[HSE06] Ba6ZrNb4O18 (space group R-3m, no. 166): theoretical band gap = 4.47 eV
[DD-RSH-CAM with spin-orbit coupling] α-cadmium diphosphide: theoretical band gap = 2.15 eV [lab value: CdP2 (phase not stated): band gap = 2.02 eV]
[PBEsol] HfIrGe (space group Pnma, no. 62): theoretical band gap = 0.00 eV [lab value: band gap = 0 eV (a metal, no gap)]
[HSE06] Cu2MgSnTe4 (space group I-42m, no. 121): theoretical band gap = 0.99 eV
[r2SCAN] FeGaTeO6 (space group P-31c, no. 163): theoretical band gap = 1.87 eV
[HSE06] Li3NbS4 (space group P-43m, no. 215): theoretical band gap = 3.80 eV
[B3LYP] sulvanite-type copper niobium sulfide (space group P-43m, no. 215): theoretical band gap = 3.05 eV
[r2SCAN+rVV10] Cu3SnS4 (space group I-42m, no. 121): theoretical band gap = 0.00 eV [lab value: Cu3SnS4 (tetragonal, I-42m): optical gap = 1.47 eV (film, direct, p-type, 9.1e20 cm-3 holes, Tauc plot)]
[r2SCAN+rVV10] Y6Al3O2 (space group I4/mmm, no. 139): theoretical band gap = 0.00 eV
[r2SCAN+rVV10] Hf5O2 (space group C2/c, no. 15): theoretical band gap = 0.00 eV
[HSE06] LaHf2F11 (space group Ibam, no. 72): theoretical band gap = 9.01 eV
[HSE06] calcium monoaluminate (CaAl2O4) (space group P4_122, no. 91): theoretical band gap = 5.95 eV